DFT results

compound & symmetry & case & measured & method & remark & result \\
\hline
Sn$_4$Pt & Ccce, No. 68 & - & band gap = 0 eV (orthorhombic Sn4Pt type, metallic, no gap) & DFT (r2SCAN) & - & calculated energy gap 0.0 eV \\
Zr5Sn3Si & P63/mcm & - & - & r²SCAN+rVV10 & - & intermediate principal plasma energy normalized to the largest 0.56; solar absorptivity of a planar surface 48 %; light transmittance τ$_v$ of a layer of thickness 10 nm under daylight illumination 24 %; negative of the ratio of the real to the imaginary part of the permittivity at 633 nm 0.00; power reflection coefficient at 633 nm 53 %; reflectance difference between polarizations at 633 nm 0 points \\
orthorhombic K2ZnSi2O6 & No. 20 & - & - & r²SCAN+rVV10 & - & shear modulus 33 GPa; modulus of elasticity in tension 85 GPa \\
ordered Mg$_{0.25}$Zn$_{0.75}$Se & P$\bar{4}$3m, No. 215 & temperature: 300, mass of: Mg, mass: 65.4 & - & Boltzmann equation in r²SCAN, with Mg's mass set to 65.4 & - & r2SCAN Boltzmann-transport lattice thermal conductivity κ$_{lat}$ at 300 K, averaged over x, y and z, with the mass of one element artificially changed 13.56 W m-1 K-1; maximum directional κ$_L$ at 300 K from the r2SCAN phonon Boltzmann transport equation with one element's mass modified 13.56 W m-1 K-1; lattice thermal conductivity along the least conductive direction at 300 K (BTE, r2SCAN, one element's atomic mass modified) 13.56 W m-1 K-1; lattice thermal conductivity anisotropy κ$_{max}$/κ$_{min}$ at 300 K with one element's mass changed (BTE, r2SCAN) 1.00; isotopically pure average lattice thermal conductivity at 300 K (r2SCAN, BTE, one element's mass changed) 14.21 W m-1 K-1; average phonon linewidth-to-frequency ratio at 300 K from the r2SCAN Boltzmann transport equation with the mass of one element modified 0.93 % \\
(02$\bar{1}$) SnZnCu$_2$Te$_2$Se$_2$ surface & P1, No. 1 & - & - & DFT (r2SCAN) & may be polar & γ$_{surf}$ 0.4 J m-2 \\
K2SnO3 & Pnma & - & - & DFT (r2SCAN) & - & bulk modulus B 52 GPa \\
SrPt5 & P6/mmm & (21-31) surface & - & r²SCAN+rVV10 & - & γ$_{surf}$ 2.0 J m-2 \\
SnIn$_4$Te$_7$ & Pmn2$_1$, No. 31 & - & - & hybrid DFT (HSE06) & - & calculated energy gap 1.5 eV \\
Ta7Ni6 & R-3m & - & - & DFT (r2SCAN) & - & ρ$_{calc}$ 14.54 g/cm³; signed distance to the hull of all other phases (positive above) 13 meV/atom; cohesive energy 6.66 eV atom⁻¹; DOS at the Fermi level 0.95 per eV per atom \\
AlBiTeCl$_4$ & I$\bar{4}$, No. 82 & - & - & r²SCAN+rVV10 & - & bulk modulus B 17 GPa \\
VHfSi & P4/nmm, No. 129 & - & - & Eliashberg theory (on r²SCAN's linear response, with PBEsol's spin-orbit correction) & - & electronic heat capacity coefficient calculated with r2SCAN, after any correction for spin-orbit interaction 3.06 mJ/(mol K²); superconducting transition temperature from anisotropic Eliashberg theory in r2SCAN, including any correction for spin-orbit coupling 0.0 K; electron-phonon coupling strength from r²SCAN with any correction for spin-orbit interaction 0.18; T$_c$ (iso. Eliashberg, r2SCAN, incl. any SOC correction) 0.0 K; λ$_{ep}$⟨(ħω)²⟩ 167 meV²; ω$_{log}$ (r2SCAN, with any SOC correction) 25.1 meV \\
Nd$_4$SbTe$_3$ & I4/mmm, No. 139 & - & - & r²SCAN+rVV10 & 4f moments left out & magnetization M 0.0 μ_B/atom \\
Cd$_2$CuCa & Cmcm, No. 63 & - & - & DFT (r2SCAN) & - & magnetization M 0.0 μ_B/atom \\
Sc$_3$Ge$_4$ & Cmcm, No. 63 & - & - & DFT (r2SCAN) & - & ΔH$_f$ -0.7 eV atom⁻¹ \\
Cd$_2$MgSe$_3$ & Imm2, No. 44 & - & - & r²SCAN+rVV10 & - & ΔH$_f$ -1.0 eV atom⁻¹ \\
orthorhombic AsClF2 & No. 40 & - & - & HSEsol & without LO-TO splitting & highest phonon wavenumber at q = 0 (without LO–TO splitting) 689 cm⁻¹ \\
ZnKP & P6$_3$/mmc, No. 194 & - & volume = 24.48 Å³/atom (diffraction) & DFT (r2SCAN) & - & cell volume per atom 24 A^3/atom \\
Ho5S7 & C2/m & (31-1) surface & - & DFT (r2SCAN) & - & workfunction 2.9 eV \\
(010) Ba$_2$KO surface & Cmme, No. 67 & - & - & r²SCAN+rVV10 & - & workfunction 2.1 eV \\
Nb$_3$CoSe$_6$ & P6$_3$22, No. 182 & - & - & DFT (r2SCAN) & - & bulk modulus B 75 GPa \\
CaEr2Fe4Ge4 & Immm & - & - & DFT (r2SCAN) & 4f moments left out & magnetization M 0.0 μ_B/atom \\
(107) Al$_2$Cu$_3$Pd$_4$ surface & I4/mmm, No. 139 & - & - & DFT (r2SCAN) & - & γ$_{surf}$ 1.6 J m-2 \\
(010) Mo$_3$MgS$_4$ surface & P$\bar{1}$, No. 2 & - & - & DFT (r2SCAN) & - & valence band maximum below the vacuum level 4.9 eV \\
VB$_2$O$_4$ & C2/c, No. 15 & - & - & r²SCAN+U & - & cell volume per atom 8 A^3/atom \\
AlIn$_2$N$_3$ & Cmc2$_1$, No. 36 & - & - & r²SCAN+rVV10 & - & magnetization M 0.0 μ_B/atom \\
AlTc & P4/nmm, No. 129 & - & - & DFT-PBEsol & - & electrical resistivity of a square nanowire 8 nm wide at 300 K 69.1 μΩ·cm \\
sulvanite-type NbCu$_3$Te$_4$ & - & - & - & HSE06 with spin-orbit coupling & - & overall proportion of CBM spin polarization along one axis from HSE06 33 %; difference between the minimum direct gap and the fundamental gap (HSE06+SOC) 0.64 eV; valley splitting energy at the top of the valence band with the HSE06 hybrid functional 0.000 meV; Rashba character of the spin texture around the conduction band minimum in HSE06 0.00 % \\
(10$\bar{4}$) Zr$_5$Mg$_2$O$_{12}$ surface & P$\bar{1}$, No. 2 & - & - & DFT (r2SCAN) & - & γ$_{surf}$ 1.1 J m-2 \\
YSc2Te & Cmcm & - & - & r²SCAN+rVV10 & - & ΔH$_f$ -0.7 eV atom⁻¹ \\
InSbTe$_4$ & C2/m, No. 12 & - & - & HSE06+D3 & - & magnetization M 0.0 μ_B/atom \\
(100) cristobalite-type BAsO$_4$ surface & - & - & - & DFT (r2SCAN) & - & γ$_{surf}$ 0.7 J m-2 \\
Zn$_4$B$_6$O$_{13}$ & I$\bar{4}$3m, No. 217 & - & band gap = 5.71 eV (UV cutoff edge in transmission) & hybrid DFT (HSE06) & - & calculated energy gap 5.5 eV \\